Computed values

compound & symmetry & system & method & volume [Å3/atom] & experimental value \\
\hline
PbMg3S4 & R3m & - & r2SCAN & 25.2 & - \\
LaAgV2O6 & P4/mmm & at 8 GPa & PET-OMat-S (machine-learned potential) & 11.3 & - \\
ZrMn2 Laves phase & - & ferromagnetic configuration & PBEsol & 13.8 & - \\
Ba2 Bi1 Sb1 Zn1 & Ima2 & - & PET-OMat-S (machine-learned potential) & 37.9 & - \\
Hf1 O8 Si1 Sn2 & Cmmm & (001) biaxial strain, ε = +3% & PBE & 12.1 & - \\
Bi2Te3 & R-3m & +1% biaxial strain in the (0001) plane & PBE+D3 & 35.2 & unstrained Bi2Te3 (R-3m): volume 33.95 Å³/atom (diffraction) \\
InGa2B2As5 & I-4m2 & - & LAK & 20.7 & - \\
Ni & Fm-3m & (111) biaxial strain, ε = -1% & PBEsol & 10.2 & unstrained Ni (Fm-3m): volume 10.94 Å³/atom (diffraction) \\
ordered Zr0.5Ti0.5O2 & P2_1 & - & SevenNet-l3i5 (machine-learned potential) & 11.1 & - \\
S1 Se1 Te1 Zn3 & P3m1 & (11-20) biaxial strain, ε = +1.5% & SevenNet-l3i5 (machine-learned potential) & 24.8 & - \\
Ni3 Pd1 Si4 & Pm & - & PBE & 13.0 & - \\
spinel ZnCr2S4 & Fd-3m & ISPIN = 1 & PBE & 16.7 & ZnCr2S4 (Fd-3m): volume 17.72 Å³/atom (diffraction) \\